Calculated properties

compound, space group, case, theory, remark, elastic tensor component C33 [GPa], elastic tensor component C44 [GPa], elastic tensor component C66 [GPa], experimental value
HoPO4, "I4_1/amd, no. 141", -, r²SCAN0, -, 412, 85.0, 19.9, -
Gd3Ga5O12, Ia-3d, -, r2SCAN meta-GGA, -, 284, 88.9, 88.9, "C44 = 90.3 GPa (garnet, single crystal, 293 K, sample labelled [110])"
uvarovite garnet Ca3Cr2Si3O12, -, -, rVV10, -, 286, 78.2, 78.2, "C44 = 84 GPa (uvarovite, garnet, single crystal, 298 K)"
galenobismutite (PbBi2S4), -, -, revTPSS, -, 83.9, 38.2, 27.1, -
delafossite CoPdO2, -, -, DFT (PBE), -, 504, 58.4, 94.3, -
zinc-blende ZnS, "F-43m, no. 216", -, r2SCAN meta-GGA, -, 107, 50.1, 50.1, C44 = 44.3 GPa (zincblende)
MgAl2O4 spinel, "Fd-3m, no. 227", -, BLYP, -, 252, 143, 143, C44 = 154 GPa (single crystal)
monoclinic LaPO4, -, -, r²SCAN+rVV10, -, 200, 48.4, 48.3, -
Pb, Fm-3m, -, r²SCAN+D3, -, 54.7, 19.0, 19.0, "C44 = 14 GPa (single crystal, 298 K)"
AlB2-type HfB2, "P6/mmm, no. 191", -, PBE+D3, -, 466, 278, 280, -
tetragonal zircon BiVO4, I41/amd, -, LAK, -, 271, 36.7, 9.1, -
hcp Tm, -, -, revPBE+D3, -, 97.0, 32.2, 32.4, "C33 = 81.5 GPa (ultrasonic velocities at room temperature), C44 = 28.2 GPa (ultrasonic velocities at room temperature)"
rock-salt SrO, -, -, B3LYP, -, 164, 58.2, 58.2, "C44 = 56 GPa (NaCl type, single crystal, 298 K)"
C15 ZrMo2, Fd-3m, -, vdW-DF3-opt2, -, 264, 64.3, 64.3, -
wulfenite (PbMoO4), I41/a, -, r²SCAN+D3, D3 may have made this false, 100, 28.0, 42.2, "C33 = 92 GPa (ultrasound velocities), C44 = 26.7 GPa (wulfenite, 298 K), C66 = 33.7 GPa (wulfenite, 298 K)"
orthorhombic perovskite SmScO3, -, -, rev-vdW-DF2, -, 283, 84.8, 104, -
H-phase Ti2AlN, -, -, vdW-DF2, -, 264, 114, 107, -
Be2SiO4, "R-3, no. 148", -, vdW-DF2, -, 370, 87.8, 91.6, "C33 = 391 GPa (phenacite, single crystal, 298 K), C44 = 91.4 GPa"
AlB2-type ScB2, "P6/mmm, no. 191", -, r²SCAN+rVV10, -, 400, 192, 236, -
wurtzite InN, -, -, r²SCAN+D4, -, 230, 50.8, 56.6, "InN (P63mc): C33 = 265 GPa (film, grazing-incidence inelastic x-ray scattering), C44 = 55 GPa (film, grazing-incidence inelastic x-ray scattering), C66 = 58 GPa (film, grazing-incidence inelastic x-ray scattering)"
Li2O, "Fm-3m, no. 225", -, BEEF-vdW, -, 204, 59.0, 59.0, "C44 = 59 GPa (300 K, inelastic neutron scattering)"
BaMgF4, Cmc21, -, r²SCANh, -, 103, 25.7, 33.4, -
Mg3Al2Si3O12, "Ia-3d, no. 230", -, rVV10, -, 274, 82.3, 82.3, "C44 = 91.6 GPa (pyrope, garnet, single crystal, 298 K)"
Bi12SiO20, I23, -, r2SCAN meta-GGA, -, 129, 22.6, 22.6, "C44 = 24.7 GPa (cubic, single crystal, 298 K)"
rock-salt RbCl, -, -, B3LYP, -, 31.5, 5.6, 5.6, "C44 = 4.68 GPa (cubic, single crystal, 300 K)"
L12 NbRh3, -, -, RPBE, -, 379, 173, 173, -
rock-salt CsH, -, -, DFT-LDA, -, 33.7, 4.7, 4.7, -
face-centered cubic Pt, -, -, MS2, -, 361, 68.1, 68.1, C44 = 76.5 GPa (fcc)
Er, P63/mmc, -, PBE+D3, -, 94.3, 30.2, 30.9, "C33 = 84.45 GPa (hcp, 300 K), C44 = 27.53 GPa (hcp, 300 K)"
Th3P4-type La3S4, -, -, AM05, -, 130, 35.0, 35.0, -
B1 SmTe, -, 4f electrons treated as valence, DFT (PBE), -, 97.5, 15.0, 15.0, -
Nb2SnC MAX phase, P63/mmc, -, DFT (PBE), -, 252, 95.5, 80.0, -